Simulation summary

Formula & Symmetry & Case & Method & Remark & Theoretical VBM–CBM gap [eV] & expt. \\
\hline
In$_{3}$Al$_{2}$N$_{2}$P$_{3}$ & Imm2, #44 & - & HSE & - & 1.0 & - \\
Co$_{2}$PtNi$_{2}$ & - & (10$\bar{1}$1)-oriented film, about 9 Å thick, orientation given in the ordered crystal's axes, with manganese in place of the outermost cobalt & r²SCAN & - & 0.0 & - \\
Sr4PbO6 & R-3c & - & optPBE-vdW & - & 1.9 & - \\
Nb$_{2}$PdSi$_{2}$ & P4/mbm, #127 & (101) surface, 12.7 Å thick film & HSE & - & 0.0 & - \\
HfPdIn & P$\bar{6}$2m, #189 & (10$\bar{1}$0) surface, 6.6 Å thick film & HSE & - & 0.0 & - \\
CdSiP2 & I-42d & (110) surface, 18.0 Å film & HSE & - & 1.8 & bulk CdSiP2 (I-42d): band gap 2.2 eV \\
Hf2N & P-3m1 & (10-10) surface, 11.1 Å film & r²SCAN+SOC & - & 0.0 & - \\
Ti$_{2}$Mo$_{2}$Se$_{7}$Te & Pm, #6 & - & HSE & - & 0.0 & - \\
InSeO3F & P21/m & (010) surface, 10.2 Å film & LDA & - & 2.5 & - \\
V9Cu & Cmmm & (010) surface, 7.9 Å film & vdW-DF3-opt2 & - & 0.0 & - \\
Hf$_{4}$TaN$_{4}$ & I4/m, #87 & (001) surface, 6.8 Å thick film & HSE & - & 0.0 & - \\
ScF3 & Pm-3m & - & HSE & - & 8.8 & - \\
AlSiP$_{3}$ & Pnma, #62 & (100) surface, 8.8 Å thick film & HSE & doubtful: the cells may differ in a second way, such as a distortion that only some of them made, so their differences needn't come from the stated change & 1.1 & - \\
Ca$_{2}$PtAu & P2$_{1}$/m, #11 & (010) surface, 8.8 Å thick film & optB88-vdW & - & 0.0 & - \\
UIr$_{2}$Ge$_{2}$ & P4/nmm, #129 & (100) surface, 4.1 Å thick film & HSE & not the ground state & 0.0 & - \\
TaNbP4 & P1 & - & HSE & - & 0.0 & - \\
inverse trirutile Cr$_{2}$TeO$_{6}$ & - & (001) surface, 4.6 Å thick film & GGA-PBEsol & - & 0.0 & - \\
Ba$_{2}$Au$_{5}$Sb$_{2}$As & P$\bar{4}$m2, #115 & - & HSE & - & 0.0 & - \\
Pd$_{5}$Sn & - & (110)-oriented film, approx. thickness: 9 Å, orientation: {111} (parent cubic basis) & GGA-PBEsol & - & 0.0 & - \\
ZnGa2Se3Te & C2 & - & LDA & - & 0.9 & - \\
MgZn$_{5}$Se$_{4}$Te$_{2}$ & P31m, #157 & (10$\bar{1}$0) surface, 6.2 Å thick film & HISS & - & 3.7 & - \\
CoTeBr & Pmmn, #59 & - & HSE & - & 0.0 & - \\
V$_{4}$GaGe & P4/mmm, #123 & - & r²SCAN & - & 0.0 & - \\
Lu$_{5}$Ir$_{2}$ & C2/c, #15 & (001) surface, 7.0 Å thick film & HSE & - & 0.0 & - \\
MgGeF$_{4}$ & P1, #1 & - & HSEsol & - & 5.8 & - \\
CaRu$_{4}$Sn$_{6}$ & I$\bar{4}$2m, #121 & - & HSE & - & 0.0 & - \\
WPt12 & Im-3 & (001) surface, 3.7 Å film & HSE & - & 0.0 & - \\
Rb2LiRhBr6 & P-3m1 & (11-20) surface, 7.3 Å film & HSE & - & 3.2 & - \\
Sr$_{3}$Au$_{2}$Ga$_{4}$ & C2/m, #12 & (010) surface, 4.5 Å thick film & HSE & - & 0.0 & - \\
Ta4W5 & I4/mmm & - & HSE & - & 0.0 & - \\
CaRhP & I4$_{1}$md, #109 & (100) surface, 8.2 Å thick film & HSE & - & 0.0 & - \\
Au$_{2}$Ga$_{2}$Sn & P6$_{3}$/mmc, #194 & (0001) surface, 6.4 Å thick film & HSE & - & 0.0 & - \\